Computed values

## rhombohedral Cd3HgSe4 (space group #160)
Stillinger-Weber (force field) results
bulk modulus: 53 GPa

## orthorhombic tin monoxide (SnO) (space group #62)
rev-vdW-DF2 results
bulk modulus: 18 GPa
expt.: SnO (P4/nmm): bulk modulus = 35 GPa (powder, energy-dispersive X-ray diffraction under pressure)

## Nb3Fe2Au (space group P4/mmm)
PET-OMat-S (machine-learned potential) results
bulk modulus: 181 GPa

## cubic Tl4MoS4 (space group #215)
MACE-MPA-0 (machine-learned potential) results
bulk modulus: 16 GPa

## Sc2TiIn (space group P4/mmm)
PET-OMat-S (machine-learned potential) results
bulk modulus: 70 GPa

## hexagonal Rb2NaP (space group #194)
DFT (r2SCAN) results
bulk modulus: 16 GPa

## SrGeP2O8 (space group C2/m)
MACE-MPA-0 (machine-learned potential) results
bulk modulus: 77 GPa

## Sb4As2SeS2 (space group P-1), P-1 order
PET-OMAD-S (machine-learned potential) results
bulk modulus: 20 GPa

## orthorhombic MoNb2WSe8 (space group #25)
r2SCAN+D3(BJ) results
bulk modulus: 50 GPa

## monoclinic Mg3Y2LuN3O3 (space group #12), on the lattice of Mg3LuSc2N3O3
DFT-PBEsol results
bulk modulus: 255 GPa

## triclinic Ag2BiGaSe4 (space group #2), P-1 order
PET-MAD-S 1.6 (machine-learned potential) results
bulk modulus: 37 GPa

## monoclinic NbSn2S6 (space group #12)
rVV10 results
bulk modulus: 37 GPa

## HfW2C2 (space group R-3m)
MACE-MPA-0 (machine-learned potential) results
bulk modulus: 329 GPa

## cubic Al2Si2O7 (space group #227)
PET-OMat-S (machine-learned potential) results
bulk modulus: 254 GPa

## cubic MgLa3O (space group #221)
MACE-MPA-0 (machine-learned potential) results
bulk modulus: 52 GPa

## trigonal Cr4HfSe8 (space group #164)
SevenNet-l3i5 (machine-learned potential) results
bulk modulus: 51 GPa